Simulation summary

Sc5AlN6 in #8 / hybrid DFT (HSE06) / calculated band-gap energy: 1.78 eV
vacancy-ordered double perovskite Cs2PtI6, ε_biax = +2.4% in the (111) plane / SevenNet-0 (machine-learned potential) / energy relative to the unstrained structure: 1.856 meV per atom / mean in-plane normal stress in the tension-positive convention: 0.285 GPa
Sr2Hg4CdIn in R-3m / DFT (PBE) / formation energy from the elements: -0.40 eV per atom
Sc2InGaSe6 in P-3m1 / DFT (r2SCAN) / lowest optical phonon frequency at Γ (imaginary shown as negative): -47.67 cm-1
LiAgO in #139, initialized in the I-4m2 phase / DFT (PBE) / formation energy from the elements: -1.03 eV per atom
NaHF2 in #166 / MACE-MPA-0 (machine-learned potential) / lowest optical phonon frequency at Γ (imaginary shown as negative): 147.9 cm-1
ordered Cd0.5Zn0.5Ga2O4 in #216, uniaxial strain ∥ [110]: +1.2% / MACE-MPA-0+D3(BJ) (machine-learned potential) / V/N: 11.2 A^3/atom
SnPbSTe in #31, ε_biax = -2% in the (010) plane / rev-vdW-DF2 / lattice parameter a: 4.244 Å / lattice constant b: 12.06 Å / c-axis lattice parameter: 4.454 Å / ρ_calc: 7.071 g cm⁻³ / average nearest-neighbour interatomic distance: 2.850 Å / shortest Pb–neighbor distance in the first coordination shell: 2.707 Å
AlBP2, sheet / HSE06@PBE / calculated band-gap energy: 2.34 eV
Hf3Mo2CrN6 in #156, uniaxial strain ∥ [11-20]: +2% / SevenNet-l3i5 (machine-learned potential) (remark: not the ground state) / energy relative to the unstrained structure: 3.305 meV per atom / uniaxial stress (tension positive): 4.837 GPa
ordered Hf0.5Zr0.5W0.5Mo1.5 in #160 / DFT (PBEsol) (remark: without LO-TO splitting) / ω_max(Γ): 329 cm-1
MnCoNi in P3m1 / MACE-MPA-0 (machine-learned potential) / V/N: 10.9 A^3/atom
GaAl5As6 in #25 / HSE06@PBE / calculated band-gap energy: 2.05 eV
ordered RuGe0.5Si0.5 in #4, uniaxial strain ∥ [010]: +0.75% / PET-OMat-S (machine-learned potential) (remark: without LO-TO splitting) / ω_max(Γ): 408 cm-1
ordered AlP0.25As0.75 in #25, (001) plane strained biaxially by +3%, remaining dimensions unchanged / DFT (PBEsol) (remark: doubtful) / εs: 12.0
Ca3In in #225, ε_biax = +1% in the (001) plane / SCAN / mean density of states in a window of roughly ±0.2 eV centred on EF: 0.687 states/eV per atom / average Fermi velocity: 4.298 10⁵ m/s
K3Cl2I in #187, pressure: 2 GPa / DFT (LDA) / electron effective mass m*: 0.40 mₑ
Fe6GaSn in #123 / SevenNet-0 (machine-learned potential) / formation energy from the elements: -0.10 eV per atom
HgCd2STe2 in #156 / Stillinger-Weber (force field) (remark: without LO-TO splitting) / ω_max(Γ): 340 cm-1
InGa2P2As in #44, uniaxial strain ∥ [100]: -1.2% / DFT (PBEsol) / lattice parameter a: 3.932 Å / lattice constant b: 3.997 Å / c-axis lattice parameter: 17.15 Å / ρ_calc: 4.819 g cm⁻³ / average nearest-neighbour interatomic distance: 2.409 Å / shortest Ga–neighbor distance in the first coordination shell: 2.369 Å
GaBNP in #187 / PBE+D3(BJ) / ρ_calc: 3.512 g cm⁻³ / average nearest-neighbour interatomic distance: 1.848 Å / lattice parameter a: 3.202 Å / c-axis lattice parameter: 6.685 Å / mean Ga-site bond distance (CN = 3): 1.848 Å
wurtzite MgTe / PET-MAD-S 1.6 (machine-learned potential) / V/N: 33.8 A^3/atom; vs experimental value: volume = 33.00 Å³/atom (diffraction)
Mg3ZnO4 in Pm-3m / rigid-ion Morse (force field) / G_VRH: 103.5 GPa / aggregate Young's modulus Y (VRH): 258.8 GPa / ΔE relative to R-3m: 1.58 meV per atom / Poisson's ratio (Hill): 0.251 / longitudinal wave speed cL in a polycrystal: 8.346 km s⁻¹ / polycrystalline transverse sound velocity: 4.816 km s⁻¹
ordered Mg0.5Cd0.5Te in #123 / DFT (PBEsol) (remark: without LO-TO splitting) / ω_max(Γ): 169 cm-1